formula; space group; system; experiment; theory; remark; result
CF-type CaAl2O4; -; +3% biaxial strain in the (001) plane; "CaAl2O4 (Pnma): a = 8.92, b = 2.871, c = 10.316 Å (powder, X-ray diffraction, on the paper's own axes); unstrained CaAl2O4 (phase not stated): density 2.981 g/cm³ (298 K, monoclinic)"; r²SCAN; -; "lattice constant a 9.182 Å; lattice constant b 2.954 Å; lattice constant c 10.13 Å; density 3.820 g/cm³; mean distance to the nearest neighbour 1.982 Å; shortest distance from O to its first shell of neighbours 1.866 Å"
B2 PbTe; -; -; PbTe (altaite, Fm-3m): density 8.15 g/cm³ (natural mineral); r²SCAN; -; "lattice constant a 3.988 Å; density 8.767 g/cm³; mean distance to the nearest neighbour 3.454 Å; shortest distance from Te to its first shell of neighbours 3.454 Å; longest distance from Te to its first shell of neighbours 3.454 Å"
C8H6BrN; P-1, no. 2; -; a = 7.517, b = 7.838, c = 7.943 Å (single crystal, 296 K, single-crystal X-ray diffraction, on the paper's own axes); HSE06+D3; -; "lattice constant a 7.385 Å; lattice constant b 7.857 Å; lattice constant c 8.101 Å; density 1.708 g/cm³; mean distance to the nearest neighbour 1.201 Å"
Xe; Im-3m; at 3 GPa; Xe (solid, Fm-3m) at ambient pressure: density 3.779 g/cm³ (0 K); HSE06+D3; -; "lattice constant a 4.517 Å; density 4.730 g/cm³; mean distance to the nearest neighbour 3.912 Å; shortest distance from Xe to its first shell of neighbours 3.912 Å; longest distance from Xe to its first shell of neighbours 3.912 Å; change in volume -36.72 %"
La2Ni2SnSiAs2; P4mm, no. 99; -; -; r²SCAN; -; "lattice constant a 4.208 Å; lattice constant c 9.797 Å; density 6.622 g/cm³; mean distance to the nearest neighbour 2.575 Å; shortest distance from Sn to its first shell of neighbours 2.507 Å; longest distance from Sn to its first shell of neighbours 2.637 Å"
GeH3F2NOS; P-1, no. 2; at 0.5 GPa; -; HSE06+D3; -; "lattice constant a 5.528 Å; lattice constant b 6.839 Å; lattice constant c 7.194 Å; density 2.430 g/cm³; mean distance to the nearest neighbour 1.491 Å; mean distance from the Ge site to its 3 nearest neighbours 1.515 Å"
Ni3AgSn2Sb; Cm, no. 8; -1.5% biaxial strain in the (100) plane; -; r²SCAN; -; "lattice constant a 12.27 Å; lattice constant b 4.062 Å; lattice constant c 4.977 Å; density 8.940 g/cm³; mean distance to the nearest neighbour 2.525 Å; shortest distance from Ni to its first shell of neighbours 2.485 Å"
MnCo5; Cmmm, no. 65; -; -; GGA-PBEsol; -; "lattice constant a 3.466 Å; lattice constant b 10.54 Å; lattice constant c 3.454 Å; density 9.206 g/cm³; mean distance to the nearest neighbour 2.414 Å"
HfVMo2N2; Amm2, no. 38; -; -; GGA-PBEsol; -; "lattice constant a 2.996 Å; lattice constant b 7.048 Å; lattice constant c 7.022 Å; density 10.07 g/cm³; mean distance to the nearest neighbour 2.003 Å"
PdHF6; C2/m, no. 12; +1.5% biaxial strain in the (001) plane; -; r2SCAN+D3(BJ); doubtful; "lattice constant a 5.021 Å; lattice constant b 8.316 Å"
Sn8Si7C; R3m, no. 160; at 1 GPa; -; r²SCAN; -; "lattice constant a 4.147 Å; lattice constant c 81.89 Å; density 4.731 g/cm³; mean distance to the nearest neighbour 2.469 Å; shortest distance from Si to its first shell of neighbours 2.331 Å; longest distance from Si to its first shell of neighbours 2.612 Å"
PrNi5; P6/mmm, no. 191; +2.4% biaxial strain in the (0001) plane; unstrained PrNi5 (CaCu5 type, P6/mmm): a = 4.948, c = 3.973 Å, density 8.55 g/cm³ (X-ray density from lattice constants); GGA-PBEsol; -; "lattice constant a 4.902 Å; lattice constant c 3.873 Å; density 8.950 g/cm³; mean distance to the nearest neighbour 2.470 Å; shortest distance from Pr to its first shell of neighbours 2.830 Å; longest distance from Pr to its first shell of neighbours 3.124 Å"
Mn3Fe3Pt2Ni2; P4mm, no. 99; -; -; GGA-PBEsol; -; "lattice constant a 2.719 Å; lattice constant c 16.54 Å; density 11.41 g/cm³; mean distance to the nearest neighbour 2.487 Å"
Cu2HgSnSSe3; Cm; -; -; r²SCAN; -; "lattice constant a 8.189 Å; lattice constant b 8.207 Å; lattice constant c 6.979 Å; density 6.231 g/cm³; mean distance to the nearest neighbour 2.400 Å; β of the conventional cell 125.6 °"
Co3Pt2Cu; C2/m, no. 12; -2.25% biaxial strain in the (001) plane; -; r²SCAN; -; "lattice constant a 8.268 Å; lattice constant b 2.611 Å; lattice constant c 7.504 Å; density 14.03 g/cm³; mean distance to the nearest neighbour 2.491 Å; shortest distance from Pt to its first shell of neighbours 2.576 Å"
ScPd6Sn2; P-62m, no. 189; -; -; r²SCAN; -; "lattice constant a 7.484 Å; lattice constant c 3.114 Å; density 10.12 g/cm³; mean distance to the nearest neighbour 2.680 Å"